crystal & space group & system & theory & remark & result & expt. \\
\hline
Li4ReWS6 & R32 & 2/2 superlattice & DFT (LDA) & - & calculated VBM–CBM gap 0.00 eV & - \\
Sn4S2Se5Te & P3m1 & - & r2SCAN+D3(BJ) & - & ΔHf -0.41 eV per atom & - \\
A15 V3Ir & Pm-3n & - & DFT (LDA) & doubtful: it includes the strain energy of another functional's geometry & ΔHf -0.51 eV per atom & - \\
ZnSnO3 (zinc metastannate) & - & two-dimensional crystal, two monolayers in the same orientation, oxygen above oxygen & rev-vdW-DF2 & - & calculated VBM–CBM gap 0.00 eV & - \\
LaRhBN & P4/nmm & - & DFT-r2SCAN & - & cell volume per atom 14.1 Å³/atom & - \\
ordered Al0.5In0.5B2 & Pmmm & 1/1 superlattice & DFT-HSE06 & - & DOS near EF (about ±0.4 eV) 0.138 states/eV per atom & - \\
rutile titanium dioxide & - & - & SevenNet-0 (machine-learned potential) & - & cell volume per atom 10.7 Å³/atom & volume = 10.38 Å³/atom (diffraction) \\
scheelite-type calcium selenate & - & - & DFT-PBEsol & - & electron effective mass 0.54 m_e & - \\